Computed values

Compound, Symmetry, System, measured, Theory, Remark, Computed VBM–CBM gap [eV]
monoclinic SiTe, C2, -, "SiTe (amorphous): optical gap 1.24 eV (mobility edge to mobility edge transition, pump-probe reflectivity)", r2SCAN+D4, -, 0.5
orthorhombic W₂B₃, Cmcm, -, -, LDA+SOC, -, 0.0
Y7Ni2TeSe, Imm2, +1% uniaxial strain along [001], -, r2SCAN+rVV10, -, 0.0
monoclinic Bi₂MgO₄, C2/m, -, -, DFT-PBEsol, -, 1.5
rutile SnO2, P42/mnm, -, band gap 3.6 eV (tetragonal), DFT-HSE06, doubtful: two programs disagree under PBEsol, 2.9
cubic Sc₃S₄, I4̄3d, -, -, HISS, -, 0.0
hexagonal Si₂Ge, P6₃/mmc, in the unit cell of Ni₂Ge, -, rMS-RPBEl, -, 0.0
tetragonal Rb₂I₃BrF₂, I4mm, -, -, PBE0-1/3+SOC, -, 3.4
tetragonal CoSmSi, P4/nmm, at a pressure of 6 GPa, -, DFT-PBEsol, -, 0.0
hexagonal InNi₃, P6₃/mmc, ferromagnetic (0001) sheets with alternating magnetization, "InNi3 (P63/mmc): band gap 0 eV (a metal, no gap)", DFT-r2SCAN, -, 0.0
monoclinic BiSc₂SbSe₆, Cm, strained +1.5% in shear between [001] and [010], -, DD-PBE0, "doubtful: the k-points may have missed a band edge, or a crossing of bands", 1.4
tetragonal SnCr₄, I4/m, -, -, DFT-HSE06, -, 0.0
cubic BiNa₂Cs, Fm3̄m, -, -, r2SCAN0, -, 1.6
full-Heusler GaCo₂Zr, Fm3̄m, -, -, DFT (LDA), -, 0.0
cubic PdSi₂, Fm3̄m, -, -, HSE03, -, 0.0
trigonal Hf₂C, P3̄m1, in the unit cell of Ta₂C, -, DFT-r2SCAN, -, 0.0